Calculated properties

Calculations on tetragonal Al2IrRh in P4/mmm with DFT-r2SCAN yield a bulk modulus B_0 of 232 GPa.
Calculations on trigonal Hg2CdCa3 in P-3m1 with PET-OMAD-S (machine-learned potential) yield a bulk modulus B_0 of 38 GPa.
With DFT (LDA), we obtain for antifluorite sodium selenide a bulk modulus B_0 of 29 GPa.
With DFT-PBEsol, we obtain for B2 RuGa in Pm-3m a bulk modulus B_0 of 228 GPa.
With DFT-PBEsol, we obtain for tetragonal RhPd in P4/mmm a bulk modulus B_0 of 248 GPa. When Rh0.5Pd0.5 (fcc solid solution, Fm-3m) is measured, the bulk modulus is 223 GPa (300 K, synchrotron XRD in diamond anvil cell).
With DFT (LDA), we obtain for lithium fluoride (LiF) a bulk modulus B_0 of 87 GPa. When it is measured, the bulk modulus is 67.1 GPa.
With PET-OMat-S (machine-learned potential), we obtain for orthorhombic NbWCSi in Pmm2 a bulk modulus B_0 of 222 GPa.
Calculations on Mg3CdTe4 in P-43m with PET-OMAD-S (machine-learned potential) yield a bulk modulus B_0 of 39 GPa.
With DFT-PBEsol, we obtain for cubic ordered Zn0.75Hg0.25Te in P-43m a bulk modulus B_0 of 48 GPa.
Calculations on hexagonal RuZr2C in P63/mmc with PET-OMat-S (machine-learned potential) yield a bulk modulus B_0 of 160 GPa.
Calculations on TaNbP2 in P-6m2 with DFT-r2SCAN yield a bulk modulus B_0 of 201 GPa.
Calculations on cubic titanium orthosilicate (TiSiO4) in F-43m with LAK yield a bulk modulus B_0 of 124 GPa.